DFT results

monoclinic CaMg₇SeSTe₆ [Pm] by DFT-PBEsol (remark: doubtful: the cell and its end members may not have kept one structure) -> Mg₈SeSTe₆–Ca₈SeSTe₆ mixing energy (Pm endmembers as reference) 24.89 meV per atom
rhombohedral Y₂Ga₂AlSb₅ [R3m] by vdW-DF -> computed smallest valence-to-conduction band gap at the same k-point 0.404 eV
orthorhombic BaCu₂Si [Pmmn] by DFT (r2SCAN) -> volume 21.1 Å³ per atom
tetragonal barium indium oxide [I-42m] by SevenNet-l3i5 (machine-learned potential) -> C44 35.34 GPa, isotropic Poisson ratio (VRH) 0.345, speed of sound (longitudinal, polycrystalline) 4.587 km/s, transverse acoustic velocity v_T in polycrystalline form 2.231 km/s, Θ_D (elastic) 284.0 K
EuAgSeF [P4/nmm], +2% uniaxial strain along [110] by hybrid DFT (HSE06) -> volume 20.4 Å³ per atom; vs measured: unstrained EuAgSeF (P4/nmm): volume 19.89 Å³/atom (293 K, diffraction)
tetragonal AgCuBi₂Se₄ [I-4], 4 GPa by hybrid DFT (HSE06) -> volume 27.9 Å³ per atom
Ta2ZnC [R-3m] by PET-MAD-S 1.6 (machine-learned potential) -> C44 94.09 GPa, isotropic Poisson ratio (VRH) 0.277, speed of sound (longitudinal, polycrystalline) 4.726 km/s, transverse acoustic velocity v_T in polycrystalline form 2.625 km/s, Θ_D (elastic) 360.9 K
tetragonal CrPt₄ [I4/m] by r2SCAN+SOC (remark: not the ground state) -> density of states within about 0.2 eV of the Fermi energy 1.272 states/eV per atom, largest atomic spin magnetic moment 3.240 μB, largest magnitude of the atomic orbital moment μ_L 0.144 μB
hexagonal ZrNi₃Si₂ [P6/mmm] by PET-OMat-S (machine-learned potential) -> Voigt–Reuss–Hill shear modulus 80.29 GPa, Hill-averaged Young's modulus 210.0 GPa, C11 268.3 GPa, C12 123.3 GPa, C13 134.3 GPa, C33 329.9 GPa
trigonal KTlHfF₆ [P312] by DFT (r2SCAN) -> density 4.973 g/cm^3, average nearest-neighbor distance 2.170 Å, lattice constant a 6.461 Å, unit cell dimension c 4.950 Å, average distance from the K site to its 6 nearest neighbors 2.736 Å
monoclinic Ra₂SrWO₆ [C2/m] by hybrid DFT (HSE06) -> computed band-gap energy 4.28 eV
triclinic In₂Ga₄NP₄As [P1], -0.5% equibiaxial strain in (100) by DFT (r2SCAN) -> strain energy 0.506 meV per atom, mean in-plane stress (negative in compression) -0.799 GPa
orthorhombic K₂Na₂TiTe₄ [C222], +2% equibiaxial strain in (100) by DFT (r2SCAN) -> computed band-gap energy 1.56 eV
Ba2Sr2P2O [I4/mmm] by DFT-PBEsol (remark: without LO-TO splitting) -> top zone-centre optical mode 342 cm-1
cubic potassium tantalum oxide [Pm-3m] by DFT (r2SCAN) -> ω_max(Γ) of the simulation cell 929.3 cm-1
rhombohedral HgGa₂Se₂ [R-3m] by DFT-PBEsol (remark: doubtful: it relaxed to a cell whose proportions differ from the given one's by over 8%) -> computed band-gap energy 0.97 eV